Computed values

PET-OMAD-S (machine-learned potential) predicts that rock-salt lanthanum monosulfide has a volume of 24.7 Å³ per atom. Experimentally, LaS (Fm-3m) has a volume of 25.08 Å³/atom (diffraction). WC predicts that NaNGeO in #160 has a volume of 17.7 Å³ per atom. PET-OMAD-S (machine-learned potential) gives Sr2TeSe in #123 a volume of 33.1 Å³ per atom. SevenNet-l3i5 (machine-learned potential) predicts that MoVNb in #107 has a volume of 15.7 Å³ per atom. PBEsol predicts that Mo2Ta in #139 has a volume of 16.0 Å³ per atom. PBEsol predicts that alpha-lithium aluminum oxide in #166 (uniaxial strain ε = -3% along [0001]) has a volume of 7.9 Å³ per atom. In the lab, unstrained LiAlO2 (P41212) shows a volume of 10.43 Å³/atom (345 K, diffraction). PET-OMat-S (machine-learned potential) gives PtRuHfSi2 in #119 a volume of 15.7 Å³ per atom. SCAN gives Pd2LaGe2 in #139 a volume of 19.2 Å³ per atom. r2SCAN gives fluorite-type lanthanum dihydride in #225 (at 10 gigapascals) a volume of 13.4 Å³ per atom. Experimentally, LaH2 (Fm-3m) at ambient pressure has a volume of 15.00 Å³/atom (diffraction). PBEsol gives rutile germania a volume of 9.4 Å³ per atom. Measurements on it find a volume of 9.23 Å³/atom (diffraction). LDA predicts that Pd2CaAs2 in #139 has a volume of 18.0 Å³ per atom. LDA gives CoOs3Al4 in Im-3m a volume of 12.7 Å³ per atom.